- Zr3Fe6Sn2C (No. 164): DFT-PBEsol V/N 13.5 Å^3/atom
- MgZnO2 (No. 65), biaxially strained by +1.6% in the (001) plane, cell otherwise fixed: rigid-ion Morse (force field) total energy per atom referenced to zero strain 4.430 meV atom⁻¹, mean biaxial stress (tension positive) 3.475 GPa
- FePt3 (P4/mmm), +1% biaxial strain in the (001) plane: EAM (force field) total energy per atom referenced to zero strain 2.216 meV atom⁻¹, mean biaxial stress (tension positive) 2.519 GPa
- LuScO2Br2 (No. 99): optB88-vdW V/N 19.0 Å^3/atom
- In2CTe (No. 160), biaxially strained by +1.5% in the (0001) plane, cell otherwise fixed: PW91 density of states within about 0.2 eV of the Fermi energy 0.017 states/eV per atom
- Ca2ZnO3 (No. 187): DFT-PBEsol hole effective mass m_h* harmonically averaged over directions 1.883 m_0
- GeSiO4 (Cmmm): GW (G0W0@LDA) theoretical smallest valence-to-conduction band gap at the same k-point 5.019 eV
- tetragonal tin(II) fluoride: DFT-PBEsol theoretical smallest valence-to-conduction band gap at the same k-point 3.660 eV
- CdZn6Se3Te4 (No. 160): DFT-r2SCAN V/N 26.9 Å^3/atom
- CrN (chromium mononitride) (No. 139), (001)-plane biaxial strain: +1.2%: DFT (LDA) magnetic moment per atom 0.00 μ_B/atom
- CO2 (carbon dioxide) (No. 180), under an applied pressure of 12 GPa: DFT-PBEsol V/N 7.7 Å^3/atom [measured: CO2 (Pa-3) at ambient pressure: volume = 14.82 Å³/atom (150 K, diffraction)]
- SnSi2O6 (C2), -0.8% biaxial strain in the (001) plane: DFT-PBE theoretical energy band gap 3.29 eV
- HfSe2, sheet, +1.6% biaxial strain in its plane: DFT-PBEsol total energy per atom referenced to zero strain 5.164 meV atom⁻¹, mean normal membrane stress (tension positive) 1.306 N/m
- GaBSb2 (No. 115): TASK hole effective mass m_h* harmonically averaged over directions 0.099 m_0
- In4TeSeS2 (No. 6): MACE-MPA-0 (machine-learned potential) (remark: doubtful: it relaxed to a cell whose proportions differ from the given one's by over 8%) G_H 10.73 GPa, Hill-averaged Young's modulus 27.40 GPa, Poisson's ratio ν_H in the Hill approximation 0.277, polycrystalline P-wave velocity 2.573 km s⁻¹, speed of sound (shear waves, polycrystal) 1.428 km s⁻¹, Debye characteristic temperature from elastic data 154.5 K
- Ta2TiVC4 (No. 12), -2% [010] uniaxial strain: DFT-PBEsol V/N 10.1 Å^3/atom
- BGaAlP3 (No. 44): DFT-PBEsol mass density 3.241 g/cm^3, mean nearest-neighbor separation 2.194 angstrom, lattice constant a 3.584 angstrom, b-axis length 3.602 angstrom, unit cell dimension c 15.91 angstrom, avg. NN distance at the B site (4 neighbors) 2.086 angstrom
- Mg3Cd4SeTe6 (No. 8), biaxially strained by +2% in the (001) plane, cell otherwise fixed: DFT-PBEsol mean biaxial stress (tension positive) 1.659 GPa
- HfTiS4 (No. 65): MACE-MPA-0 (machine-learned potential) softest optical mode frequency at q = 0 (negative if unstable) 64.13 cm^-1
- AuYTe2 (No. 160): DFT-PBE (remark: without LO-TO splitting) maximum zone-center phonon frequency (no LO-TO splitting) 205 cm^-1
- ε-titanium dihydride: DFT (LDA) (remark: doubtful: it includes the strain energy of another functional's geometry) formation energy from the elements -0.75 eV per atom [measured: formation enthalpy = -144 kJ/mol (the most negative of five values that differ by 15%)]
- MoSSe, free-standing 2D crystal, uniaxial strain of -1.5% in the sheet plane, transverse to the shortest primitive vector: HSE06@PBE theoretical smallest valence-to-conduction band gap at the same k-point 2.420 eV
- BaMgSe2O7 (No. 40): SevenNet-0+D3(BJ) (machine-learned potential) formation energy from the elements -1.66 eV per atom
- Ba3ZrTi2O9 (No. 99), (001)-plane biaxial strain: -1.2%: rigid-ion Morse (force field) (remark: doubtful) total energy per atom referenced to zero strain 3.725 meV atom⁻¹, mean biaxial stress (tension positive) -3.783 GPa
- half-Heusler IrMnSb, +1.2% [001] uniaxial strain: DFT-PBEsol magnetic moment per atom 1.01 μ_B/atom [measured: unstrained IrMnSb (C1_b half-Heusler, F-43m): saturation moment per atom = 1.27 μB]
- CdI2 (cadmium(II) iodide) (No. 137): r2SCAN+D3(BJ) CBM effective mass 0.27 m_0
- Nb7Cu6 (No. 166): RPBE density of states within about 0.4 eV of the Fermi energy 0.892 states/eV per atom
- MgZnSe2 (No. 160): DFT-PBEsol mass density 4.243 g/cm^3, mean nearest-neighbor separation 2.473 angstrom, lattice constant a 4.083 angstrom, unit cell dimension c 20.14 angstrom, avg. NN distance at the Se site (4 neighbors) 2.507 angstrom
- Be3Mg (No. 187): MACE-MPA-0 (machine-learned potential) V/N 11.3 Å^3/atom
- ScGaN2 (No. 156), (11-20)-plane biaxial strain: -1%: PET-OMAD-S (machine-learned potential) total energy per atom referenced to zero strain 1.852 meV atom⁻¹, mean biaxial stress (tension positive) -2.282 GPa
- delafossite copper scandium oxide (No. 166), under an applied pressure of 6 GPa: LAK V/N 12.8 Å^3/atom [measured: CuScO2 (R-3m) at ambient pressure: volume = 12.75 Å³/atom (diffraction)]
- Ta2SiGe (No. 25): DFT-PBEsol lattice constant a 3.174 angstrom, b-axis length 4.048 angstrom, unit cell dimension c 5.002 angstrom, mass density 11.95 g/cm^3, mean nearest-neighbor separation 2.671 angstrom, shortest bond length from Ta to its first coordination sphere 2.661 angstrom